Simulation summary

Q: What does r²SCAN give for ZrPtPb (F-43m)?
A: The r2SCAN Eg w/o SOC is 0.95 eV.

Q: What does r²SCAN give for CF4 (No. 15)?
A: The r2SCAN Eg w/o SOC is 10.61 eV.

Task: estimate the r²SCAN result for SnTl2F6 (No. 164).
Answer: r2SCAN Eg w/o SOC 4.79 eV

Task: estimate the r²SCAN result for C10H18N8NiO2 (No. 2).
Answer: r2SCAN Eg w/o SOC 1.55 eV

Task: estimate the r²SCAN result for Y2Rb2TeSe3 (No. 156).
Answer: r2SCAN Eg w/o SOC 1.62 eV

Task: estimate the r²SCAN result for BiAg2Rb4Sb (No. 38).
Answer: r2SCAN Eg w/o SOC 1.43 eV

Q: What does r²SCAN give for C15H10Cl2O (P-1)?
A: The r2SCAN Eg w/o SOC is 2.28 eV.

Task: estimate the r²SCAN result for Cs2SiH6 (No. 164).
Answer: r2SCAN Eg w/o SOC 2.77 eV

Q: What does r²SCAN give for Rb2PaOCl5 (I4mm)?
A: The r2SCAN Eg w/o SOC is 3.61 eV.

Task: estimate the r²SCAN result for CaHf4(PO4)6 (R-3).
Answer: r2SCAN Eg w/o SOC 5.60 eV

Task: estimate the r²SCAN result for Ag2TeS (P21).
Answer: r2SCAN Eg w/o SOC 0.68 eV

Q: What does r²SCAN give for BiRhTi (No. 216)?
A: The r2SCAN Eg w/o SOC is 0.91 eV.

Task: estimate the r²SCAN result for IrSnTe (No. 14).
Answer: r2SCAN Eg w/o SOC 0.65 eV

Task: estimate the r²SCAN result for SrRbCl3 (No. 62).
Answer: r2SCAN Eg w/o SOC 6.16 eV

Task: estimate the r²SCAN result for CaAg2Na2Cl6 (No. 12).
Answer: r2SCAN Eg w/o SOC 3.64 eV

Q: What does r²SCAN give for NbKTeO6 (No. 46)?
A: The r2SCAN Eg w/o SOC is 3.14 eV.

Q: What does r²SCAN give for C10H16O3 (P21)?
A: The r2SCAN Eg w/o SOC is 4.43 eV.

Q: What does r²SCAN give for CaTe (No. 194)?
A: The r2SCAN Eg w/o SOC is 2.03 eV.
Measurements on CaTe (Fm-3m) find an optical gap of 4.1 eV.

Q: What does r²SCAN give for WSe2 (P-6m2)?
A: The r2SCAN Eg w/o SOC is 1.49 eV.
As measured, WSe2 (P-6m2) has an optical gap of 1.66 eV (film, 1 layer, 300 K, micro-photoluminescence).

Task: estimate the r²SCAN result for Sr3YB3O9 (No. 148).
Answer: r2SCAN Eg w/o SOC 5.35 eV

Q: What does r²SCAN give for NaK2HTe (No. 123)?
A: The r2SCAN Eg w/o SOC is 2.14 eV.

Q: What does r²SCAN give for Na4P4O12·4H2O (P-1)?
A: The r2SCAN Eg w/o SOC is 5.96 eV.

Task: estimate the r²SCAN result for Al2TlKCl8 (No. 148).
Answer: r2SCAN Eg w/o SOC 5.84 eV

Q: What does r²SCAN give for C17H19ClN2S (Pc)?
A: The r2SCAN Eg w/o SOC is 4.31 eV.

Task: estimate the r²SCAN result for ZnPbK2Cl6 (No. 148).
Answer: r2SCAN Eg w/o SOC 3.51 eV

Q: What does r²SCAN give for Hg2Rb3Cl7 (No. 139)?
A: The r2SCAN Eg w/o SOC is 0.95 eV.

Task: estimate the r²SCAN result for MgCaSi2P4 (No. 82).
Answer: r2SCAN Eg w/o SOC 1.64 eV

Task: estimate the r²SCAN result for HfRbCsO3 (No. 15).
Answer: r2SCAN Eg w/o SOC 4.02 eV

Q: What does r²SCAN give for ZnCdMg2S4 (No. 121)?
A: The r2SCAN Eg w/o SOC is 2.91 eV.

Q: What does r²SCAN give for AmNa5O6 (No. 12)?
A: The r2SCAN Eg w/o SOC is 1.47 eV.

Task: estimate the r²SCAN result for C12H18Cl4N4Zn (P-1).
Answer: r2SCAN Eg w/o SOC 3.21 eV

Q: What does r²SCAN give for Hg2YRbF8 (No. 12)?
A: The r2SCAN Eg w/o SOC is 3.08 eV.